crystal	space group	case	theory	remark	result	experiment
HfSn2S3Se3	P3m1	-	HSE06+D3(BJ)	-	elastic modulus C13 14.61 GPa; elastic modulus C33 44.97 GPa; elastic modulus C44 14.31 GPa; Poisson's ratio (Hill) 0.231	-
Cs₄AgI₃	Cmmm, #65	at a pressure of 8 GPa	DFT (PBEsol)	without LO-TO splitting	highest phonon wavenumber at q = 0 (without LO–TO splitting) 145 cm⁻¹	-
wurtzite CdO	P63mc	-	hybrid DFT (HSE06)	-	computed smallest valence-to-conduction band gap at the same k-point 1.101 eV	CdO (rocksalt, Fm-3m): smallest direct gap 2.3 eV (optical band gap)
WRu	Pmma, #51	-	PET-OMAD-S (machine-learned potential)	-	formation energy from the elements 0.05 eV atom⁻¹	-
ordered Cs₃AuI₀.₅Br₁.₅	C2, #5	-	WC	doubtful: it includes the strain energy of another functional's geometry	energy of mixing ΔE_mix (reference states: Cs₃AuI₂ and Cs₃AuBr₂, both in space group Immm) 2.190 meV/atom	-
MgTlAsCl₆	P312, #149	-	hybrid DFT (HSE06)	-	cell volume per atom 29.6 Å^3/atom	-
CsScBiH	P3m1, #156	-	r2SCAN+D3(BJ)-ATM	doubtful	CBM effective mass 2.05 m_0	-
Cs3OI	Pm-3m	-	N12	-	formation energy from the elements -1.10 eV atom⁻¹	-
WPtRu	P4/nmm, #129	-	PET-OMat-S (machine-learned potential)	without LO-TO splitting	highest phonon wavenumber at q = 0 (without LO–TO splitting) 249 cm⁻¹	-
MgScRhSn	F4̄3m, #216	-	hybrid DFT (HSE06)	-	cell volume per atom 18.5 Å^3/atom	-
Mg₃Cd₂ZnS₆	P3m1, #156	-	hybrid DFT (HSE06)	-	computed smallest valence-to-conduction band gap at the same k-point 2.817 eV	-
akimotoite (MgSiO3)	R-3	+0.75% uniaxial strain along [1-100]	M06	-	computed bandgap energy 9.11 eV	unstrained MgSiO3 (enstatite, Pbca): band gap 8.8 eV (300 K, normal-incidence specular reflectance)
MgNiZn	Imma, #74	-	DFT (r2SCAN)	-	cell volume per atom 14.1 Å^3/atom	-
Sc2NO	R-3m	-	DFT (LDA)	-	cell volume per atom 10.7 Å^3/atom	-
FeRhPt₄	Amm2, #38	-	optB86b-vdW+SOC	-	average DOS within approximately ±0.2 eV of the Fermi level 1.174 states/eV per atom; maximum local spin moment 3.073 μ_B; maximum on-site orbital magnetic moment (absolute value) 0.046 μ_B	-
B2 RhZr	-	-	MACE-MPA-0 (machine-learned potential)	-	cell volume per atom 18.0 Å^3/atom	volume 17.24 Å³/atom (diffraction)
ZnSnO₃	Amm2, #38	-	B3LYP	-	computed bandgap energy 2.38 eV	ZnSnO3 (R-3): optical gap 3.7 eV (at an unstated temperature, by optical absorption)
ScZrTi₂Bi₂	I4mm, #107	-	hybrid DFT (HSE06)	-	computed bandgap energy 0.00 eV	-
RuPdSi2	P4/mmm	-	DFT (r2SCAN)	-	formation energy from the elements -0.36 eV atom⁻¹	-
Nb₂Ta	C2/m, #12	+1% axial strain in the [100] direction	DFT (r2SCAN)	-	average DOS within approximately ±0.2 eV of the Fermi level 1.395 states/eV per atom; average vF 4.785 10⁵ m/s	-
Tl₂SCl₆	Fm3̄m, #225	-	AK13	-	CBM effective mass 0.92 m_0	-
CaAu₂As₂	I4/mmm, #139	-	DFT (PBEsol)	-	average DOS within approximately ±0.2 eV of the Fermi level 0.315 states/eV per atom; elastic modulus C11 103.5 GPa; elastic modulus C12 62.59 GPa; elastic modulus C13 79.01 GPa; elastic modulus C33 133.7 GPa; elastic modulus C44 -5.73 GPa	-
ordered Nb₂BSn₀.₅Ge₀.₅	P6̄m2, #187	-	hybrid DFT (HSE06)	-	average DOS within approximately ±0.2 eV of the Fermi level 0.456 states/eV per atom	-
ZnGa₂S₂Te₂	C2, #5	-	AK13	-	direction-averaged optical dielectric constant 6.306; isotropically averaged refractive index n(λ → ∞) 2.511	-
SnHg₃ZnTe₅	R3m, #160	-	SOGGA11	-	formation energy from the elements -0.24 eV atom⁻¹	-
BaCd₂O₃	Immm, #71	-	r2SCAN+D3(BJ)-ATM	-	ω_max(Γ) of the simulation cell 532.7 cm⁻¹	-
CaMgZn₂In	I4̄m2, #119	-	DFT (r2SCAN)	-	average DOS within approximately ±0.2 eV of the Fermi level 0.454 states/eV per atom	-
IrSn₂	I4/mcm, #140	-	DFT (r2SCAN)	-	formation energy from the elements -0.18 eV atom⁻¹	-
InGaS₃	Cmc2₁, #36	-2% axial strain in the [100] direction	PBE0-1/3	-	computed bandgap energy 4.15 eV	unstrained InGaS3 (P61): band gap 2.73 eV (imaging spectroscopic ellipsometry)
ZnInGaZrN4	Pm	-	DFT (PBEsol)	-	formation energy from the elements -0.52 eV atom⁻¹	-
AuZn₂Ge	P6₃/mmc, #194	-	OFR2	-	average DOS within approximately ±0.2 eV of the Fermi level 0.384 states/eV per atom	-
TaW₂Mo	Immm, #71	at a pressure of 16 GPa	DFT (r2SCAN)	-	cell volume per atom 15.4 Å^3/atom	-